Compound  Space group  System  measured  Functional  Remark  Result
Ba2CoKN  P4/mmm  -  -  PET-OMat-S (machine-learned potential)  -  lowest optical phonon at the zone centre (negative if imaginary) 27.54 cm⁻¹
NaCu2VSe4  P-42m  -  -  vdW-DF3-opt1  doubtful  mean electron mass 2.72 m_e
Cr$_2$Ir  Cmcm  +1.5% (001) biaxial strain  -  DFT-PBEsol  -  energy relative to the unstrained cell 6.499 meV/atom; mean in-plane stress, positive in tension 5.796 GPa
zirconium trisulphide  P2$_1$/m  -2.25% uniaxial strain parallel to [001]  -  HSE06+D3  -  longest distance from Zr to its first shell of neighbours 2.714 Å; mean transverse strain 0.201 %
Cs$_2$LiYI$_6$  Fm$\bar{3}$m  -1% uniaxial strain parallel to [110]  -  MS-PBEl  -  energy relative to the unstrained cell 0.214 meV/atom; uniaxial stress, positive in tension -0.147 GPa
YPt2B2C  I4/mmm  -1% uniaxial strain along [001]  unstrained YPt2B2C (LuNi2B2C type, I4/mmm): band gap 0 eV (a metal, no gap)  HISS+SOC  -  calculated band gap 0.00 eV
Mg$_2$AgAlTe$_4$  I$\bar{4}$2m  -  -  r2SCAN+rVV10  -  volume 31.8 Å³/atom
CaNbO$_2$  R$\bar{3}$m  -  -  DFT-PBEsol  -  volume 11.5 Å³/atom
Ca3CrN3  Cmcm  -  volume 15.72 Å³/atom (diffraction)  PET-OMat-S (machine-learned potential)  -  volume 15.6 Å³/atom
Y$_2$GaAl  P4/mmm  -  -  PET-OMat-S (machine-learned potential)  -  elastic constant C44 60.52 GPa; Poisson's ratio (Hill average) 0.304; longitudinal speed of sound in a polycrystal 4.582 km/s; transverse speed of sound in a polycrystal 2.430 km/s; elastic Debye temperature 284.0 K
Ba$_3$CaSn$_2$O$_9$  P$\bar{3}$m1  -3% (10$\bar{1}$0) biaxial strain  -  DFT-r2SCAN  -  lattice constant c 7.199 Å; density 6.226 g/cm³; mean distance to the nearest neighbour 2.215 Å; shortest distance from Ba to its first shell of neighbours 2.890 Å; longest distance from Ba to its first shell of neighbours 3.078 Å; strain normal to the (10-10) plane 3.135 %
Au$_2$CuSn  Fm$\bar{3}$m  at 6 gigapascals  -  rev-vdW-DF2  -  density of states within about 0.2 eV of the Fermi level 0.270 states/eV per atom; mean Fermi velocity 9.054 10⁵ m/s
Sc$_2$MnAgC  P4/mmm  -  -  DFT-PBEsol  -  volume 15.4 Å³/atom
demicheleite-(Br) (BiSBr)  Pnma  -  volume 26.00 Å³/atom (diffraction)  rev-vdW-DF2  -  volume 27.4 Å³/atom
layered lithium nickel dioxide  -  at 4 gigapascals  LiNiO2 (O3 layered, rhombohedral, R-3m) at ambient pressure: a = 2.887, c = 14.227 Å; LiNiO2 (layered, R-3m) at ambient pressure: density 4.7 g/cm³  DFT-r2SCAN  -  lattice constant a 2.837 Å; lattice constant c 13.89 Å; density 5.025 g/cm³; mean distance to the nearest neighbour 1.976 Å; shortest distance from O to its first shell of neighbours 1.944 Å; longest distance from O to its first shell of neighbours 2.071 Å
Ga$_5$P$_2$As$_2$Sb  R3m  -  -  PET-OMAD-S (machine-learned potential)  -  volume 22.7 Å³/atom
Pt6InAl  P4/mmm  -  -  PET-OMat-S (machine-learned potential)  -  energy of formation -0.53 eV/atom
ZrP$_2$O$_6$H$_2$  P$\bar{3}$m1  +1.6% biaxial (0001) strain at constant perpendicular cell length  -  rev-vdW-DF2  -  energy relative to the unstrained cell 3.968 meV/atom; mean in-plane stress, positive in tension 3.539 GPa
CeYLi$_4$In$_2$  P4/mmm  -  -  MACE-MPA-0 (machine-learned potential)  -  lowest optical phonon at the zone centre (negative if imaginary) 65.99 cm⁻¹
CrCu$_5$P  P4/mmm  -  -  PBEsol+DMFT  not the ground state  largest lasting moment of a d shell in the paramagnet 4.277 μB; largest instantaneous moment of a d shell 4.363 μB
Sb$_2$Se$_2$Te  R$\bar{3}$m  -2% uniaxial strain parallel to [0001]  unstrained Sb2Se2Te (tetradymite type, R-3m): a = 4.115 Å  HSE06+D3  -  lattice constant a 4.102 Å; lattice constant c 29.11 Å; density 6.214 g/cm³; mean distance to the nearest neighbour 2.857 Å; shortest distance from Te to its first shell of neighbours 3.122 Å; longest distance from Te to its first shell of neighbours 3.122 Å
Ta$_4$Se$_3$S$_5$  R3m  -  -  PET-MAD-S 1.6 (machine-learned potential)  doubtful: it includes the strain energy of another functional's geometry  energy relative to the Cm order with 58% unlike pairs 2.158 meV/atom
Au$_2$Al$_2$GeO$_6$  C2/m  -  -  DFT-r2SCAN  doubtful: it includes the strain energy of another functional's geometry  energy of formation -1.99 eV/atom
La2PdHgSb2O2  P-4m2  -  -  DFT-HSE06  -  calculated band gap 0.00 eV